Calculated properties

BaHfAl (Pmmn)
functional: r²SCAN
remark: the magnetic order is undecided
maximum atomic magnetic moment μ_max: 0.11 μ_B
magnetization: 0.00 T
absolute spin polarisation at the Fermi level: 23 %

WOs9 (P6_3/mmc), (10-10) facet
functional: r²SCAN
surface energy σ: 3.52 J m-2

Ca5Pd3Te2 (Cmcm)
functional: r²SCAN
formation enthalpy: -1.11 eV/atom

Sc2Ge (Pnma)
functional: r²SCAN
formation enthalpy: -0.76 eV/atom

K2C2N8·2H2O (P21/c)
functional: r2SCAN+rVV10
cell volume per atom: 11.4 Å3/atom

Ca2Ni7 (R-3m)
functional: r²SCAN
theoretical density: 6.51 g/cc
decomposition energy (negative if stable): -3 meV atom⁻¹
E_coh per atom: 4.19 eV/atom
total density of states (TDOS) at EF: 0.72 per eV per atom

ZrRu2O5 (C2/m)
functional: r²SCAN
magnetic moment per atom: 0.00 μB per atom

Cr2Se3 (P-31c)
functional: r²SCAN
maximum atomic magnetic moment μ_max: 3.02 μ_B
magnetization: 0.68 T
absolute spin polarisation at the Fermi level: 99 %
energy by which FM order is favored over the best competing order: 14 meV per magnetic atom
experiment: Cr2Se3 (R-3): ordered moment = 2.6 μB (for Cr, 6.5 K, quoted from the magnetic structure study of Adachi et al.)